Simulation summary

Q: What does SevenNet-l3i5 (machine-learned potential) give for Pd2SbHg (space group Fm-3m)?
A: The bulk elastic modulus is 112 GPa.

Q: What does DFT (r2SCAN) give for monoclinic ZnCd3S4 (space group Cm) (ordering with P1 symmetry, 46% of pairs unlike)?
A: The volume per atom is 23.9 A^3/atom.

Task: estimate the DFT-PBEsol result for Zr4Hf4CN7 (space group Amm2) (at 5 GPa).
Answer: length of lattice vector a 4.515 Å, unit cell dimension b 9.026 Å, unit cell dimension c 9.026 Å, calculated density 10.74 g/cm^3, mean nearest-neighbour (NN) spacing 2.232 Å and mean distance d_avg of the 6 nearest atoms from the Zr site 2.267 Å

Task: estimate the TASK result for monoclinic Ge2Sb2Se5 (space group Cm).
Answer: computed minimum direct band gap 0.431 eV

Q: What does RPBE give for orthorhombic Ti3WSi4 (space group Pmmm) (remark: doubtful: it includes the strain energy of another functional's geometry)?
A: The heat of formation is -0.32 eV atom⁻¹.

Q: What does RPBE give for Ga8P3As5 (space group R3m)?
A: The volume per atom is 23.9 A^3/atom.

Q: What does DFT (LDA) give for monoclinic SbTaCl8 (space group P2)?
A: The heat of formation is -1.32 eV atom⁻¹.

Q: What does DFT-PBEsol give for rhombohedral Fe5Co4Ni (space group R-3m)?
A: The volume per atom is 11.0 A^3/atom.

Task: estimate the optB86b-vdW result for trigonal platinum(IV) sulfide (space group P-3m1) (remark: without LO-TO splitting).
Answer: top zone-centre optical mode 329 cm⁻¹
When PtS2 (P-3m1) is measured, the highest zone-centre phonon is 343 cm⁻¹ (film, Raman).

Task: estimate the DFT (r2SCAN) result for orthorhombic IrAgCuIn (space group Pmmm) (-2.25% (001) biaxial strain).
Answer: volume per atom 15.4 A^3/atom

Q: What does MACE-MPA-0 (machine-learned potential) give for rhombohedral NaCuNb2O6 (space group R3)?
A: The bulk elastic modulus is 128 GPa.

Task: estimate the DFT-PBEsol result for Li2IrMoO6 (space group R3).
Answer: calculated density 6.649 g/cm^3, mean nearest-neighbour (NN) spacing 1.934 Å, length of lattice vector a 5.068 Å, unit cell dimension c 13.41 Å and mean distance d_avg of the 6 nearest atoms from the Mo site 1.919 Å

Q: What does r²SCAN+rVV10 give for trigonal CdGe2SiTe5 (space group P3m1) (-0.8% (0001) biaxial strain)?
A: The density of states within about 0.2 eV of the Fermi energy is 0.530 states/eV per atom.

Task: estimate the hybrid DFT (HSE06) result for hexagonal silver(I) chloride (space group P6_3mc).
Answer: computed band gap 2.78 eV
Experiment gives AgCl (phase not stated) a band gap of 3.2 eV (50 K).

Task: estimate the MACE-MPA-0 (machine-learned potential) result for AuSbW2O8 (space group P2).
Answer: lowest zone-centre optic mode frequency (negative when imaginary) -110.4 cm⁻¹

Q: What does DFT-PBEsol give for monoclinic Li4Co3OF8 (space group Cm) (+2% (100) biaxial strain)?
A: The computed band gap is 0.19 eV.

Task: estimate the DFT-PBEsol result for trigonal Sb4TeSe (space group P-3m1).
Answer: heat of formation -0.08 eV atom⁻¹

Q: What does DFT (r2SCAN) give for rhombohedral Zn2SnGeO6 (space group R3) (+2% (0001) biaxial strain)?
A: The computed band gap is 2.01 eV.

Q: What does mBJ give for rhombohedral Lu4Ti3O12 (space group R-3) (-3% (0001) biaxial strain) (remark: doubtful)?
A: The CBM effective mass is 2.98 m₀.

Task: estimate the DFT (LDA) result for cubic Ba2HfZrO6 (space group Fm-3m).
Answer: direction-averaged hole mass m_h (harmonic mean) 1.155 m₀

Task: estimate the DFT-PBE result for monoclinic Sn3Ge4Si3 (space group Cm) (-1.6% (100) biaxial strain).
Answer: E_strained − E_unstrained 5.622 meV atom⁻¹ and mean biaxial stress (tension positive) -2.113 GPa

Task: estimate the SCAN result for a sheet of SnZrS4.
Answer: ionization potential (IP) 6.88 eV

Task: estimate the EAM (force field) result for hexagonal Ti3Pb (space group P6_3/mmc) (+1.2% (0001) biaxial strain).
Answer: E_strained − E_unstrained 1.596 meV atom⁻¹ and mean biaxial stress (tension positive) 0.931 GPa

Task: estimate the DFT-PBEsol result for Ta2Nb3N5 (space group P-6m2) (+0.8% biaxial strain in the (0001) plane).
Answer: length of lattice vector a 2.954 Å, unit cell dimension c 14.28 Å, calculated density 10.94 g/cm^3, mean nearest-neighbour (NN) spacing 2.222 Å, shortest bond length from Nb to its first coordination sphere 2.222 Å and longest Nb bond length in the first coordination shell 2.230 Å